First-principles data

Calculations on gamma-TiAl ([100] axis strained uniaxially by -1%) with EAM (force field) yield a volume of 16.7 Å³ per atom. Calculations on D022 Mn3Ga (space group I4/mmm) ([100] axis strained uniaxially by +1%) with PBEsol yield a volume of 12.1 Å³ per atom. With HSE06, we obtain for WMoSe2Te2 (space group P3m1) ([11-20] axis strained uniaxially by -0.75%) a calculated smallest direct gap of 1.626 eV. Calculations on Al4P2AsSb (space group P-42m) ([110] axis strained uniaxially by -1.2%) with PBE yield a lattice constant a of 5.705 Å, a lattice constant c of 5.779 Å, a density of 3.237 g/cm³, a mean distance to the nearest neighbour of 2.450 Å, a shortest distance from Al to its first shell of neighbours of 2.417 Å and a longest distance from Al to its first shell of neighbours of 2.605 Å. With LAK, we obtain for HfN (space group Fm-3m) (lattice fixed to that of NbN) a density of states within about 0.2 eV of the Fermi level of 0.272 states/eV per atom and a mean Fermi velocity of 11.85 10⁵ m/s. With PBE, we obtain for La2Fe2Zn3Sn (space group Cmcm) a lattice constant a of 4.532 Å, a lattice constant b of 16.50 Å and a lattice constant c of 9.053 Å. With LDA+SOC, we obtain for a freestanding sheet of ordered GeSe0.5Te0.5 a hole mass (harmonic mean over directions) of 0.234 m_e. In experiments on Ti3AlC2 (P63/mmc), a = 3.07, c = 18.57 Å (MAX phase) and the density is 4.2 g/cm³ (312 MAX phase). With r²SCAN, we obtain for Ti3AlC2 (space group P63/mmc) a lattice constant a of 3.072 Å, a lattice constant c of 18.63 Å, a density of 4.244 g/cm³ and a mean distance to the nearest neighbour of 2.232 Å. With HSE03, we obtain for Mn3GaN (space group Pm-3m) a calculated band gap of 0.00 eV. When unstrained TlBiSe2 (rhombohedral, R-3m) is measured, a = 4.24, c = 22.33 Å. With PBEsol, we obtain for TlBiSe2 (space group R-3m) (+1.2% biaxial strain parallel to (0001)) a lattice constant a of 4.291 Å, a lattice constant c of 21.87 Å, a density of 8.159 g/cm³, a mean distance to the nearest neighbour of 3.021 Å, a shortest distance from Tl to its first shell of neighbours of 3.198 Å and a longest distance from Tl to its first shell of neighbours of 3.198 Å. Calculations on Ba2RuNbO6 (space group P4/mmm) (+2% uniaxial strain along [110]) with WC yield a density of states within about 0.2 eV of the Fermi level of 0.332 states/eV per atom, a spin polarisation near the Fermi level of -18.15 % and a largest spin moment on one atom of 0.714 μB. Calculations on Hg2Sb2Te5 (space group P-3m1) (+2% biaxial strain in the (0001) plane) with LDA (remark: doubtful) yield a density of states within about 0.2 eV of the Fermi level of 0.236 states/eV per atom. With PBEsol, we obtain for CrFe3O6 (space group R3) (+1% biaxial strain parallel to (0001)) a calculated band gap of 0.31 eV. Calculations on AgHF2 (space group R-3m) with GW (G0W0@PBE) yield a calculated smallest direct gap of 4.561 eV. Measurements on NbAs (I41md) find a volume of 17.39 Å³/atom (diffraction). Calculations on NbAs (space group I41md) with PBEsol yield a volume of 17.2 Å³ per atom. Calculations on CuMnO2 (space group P-1) (under 2.5 GPa) with LAK yield a mean electron effective mass of 1.07 electron masses. Calculations on a freestanding sheet of ordered W0.5Mo0.5S2 (biaxially strained in plane by -1.5%) with HSEsol yield an ionization potential of 6.20 eV. Calculations on ZnPb2SnO5 (space group P3m1) with rev-vdW-DF2 yield a volume of 16.0 Å³ per atom. With PBEsol, we obtain for Nb4CN3 (space group Pmm2) a density of states within about 0.4 eV of the Fermi level of 0.325 states/eV per atom. Calculations on Cs4V2S5 (space group Cm) (-0.8% biaxial strain parallel to (010)) with PBEsol yield a net magnetic moment of 0.36 μB per atom. With PBEsol, we obtain for AuAgTe4 (space group P2/c) (-1.5% biaxial strain in the (100) plane) a mean in-plane stress, positive in tension of -1.163 GPa. As measured, InGaO3 (P63/mmc) has a volume of 11.42 Å³/atom (diffraction). With RPBE, we obtain for InGaO3 (space group R32) a volume of 12.1 Å³ per atom. With GW (G0W0@PBE), we obtain for HfZrS2Se2 (space group P-3m1) (uniaxial ε_[1-100] = +3%, ε_⊥ = 0) a calculated smallest direct gap of 1.483 eV. Calculations on HgSiN2 (space group P-6m2) with PBE+D3(BJ) yield a density of states at the Fermi level of 0.463 states/eV per atom and a mean Fermi velocity of 4.017 10⁵ m/s.